Simulation summary

We ran revPBE+D3 on GdScO3 (space group Pnma) (remark: in its own antiferromagnetic order) and found that its total magnetic moment per atom is 0.00 Bohr magnetons per atom.
We ran PBE on orthorhombic EuF3 and found that its total magnetic moment per atom is 1.50 Bohr magnetons per atom.
We ran PBE+D3 on VCo3 (space group P63/mmc) and found that its total magnetic moment per atom is 0.00 Bohr magnetons per atom.
When Co2MnSn (Fm-3m) is measured, the saturation moment per atom is 1.235 μB (powder, 5 K, SQUID). We ran vdW-DF-cx on Co2MnSn (space group Fm-3m) and found that its total magnetic moment per atom is 1.26 Bohr magnetons per atom.
When C15 HfCo2 (space group Fd-3m) is calculated with PBEsol, the total magnetic moment per atom is 0.11 Bohr magnetons per atom.
When C15 LaRu2 is calculated with BEEF-vdW, the total magnetic moment per atom is 0.00 Bohr magnetons per atom.
We ran rVV10 on CoPS3 (space group C2/m) (remark: in its own antiferromagnetic order) and found that its total magnetic moment per atom is 0.00 Bohr magnetons per atom.
We ran r2SCAN on Fe2O4Yb (space group R-3m) and found that its total magnetic moment per atom is 0.12 Bohr magnetons per atom.